Simulation summary

## Zr3Ge in Pm-3m, no. 221, using the Ti3Ge cell parameters
PBEsol results
DOS within ~0.2 eV of E_F: 0.997 states/eV per atom
mean carrier speed at the Fermi energy: 4.326 10⁵ m/s
direction-averaged Drude plasma frequency: 6.432 eV
directionally averaged resistivity–mean free path product: 6.167 10⁻¹⁶ Ω m²

## BeCdSn2P4 in I-4, no. 82
PBE0 results
calculated electronic band gap: 2.2 eV

## β-V2O5 in P21/m
HSE06+D3(BJ) results
remark: without LO-TO splitting
top zone-centre optical mode: 1160 cm⁻¹
experiment: highest zone-centre phonon 1017 cm⁻¹ (powder, Raman spectroscopy)

## ZnPbGeO4 in Pmc21
r²SCAN results
volume per atom: 13 Å3/atom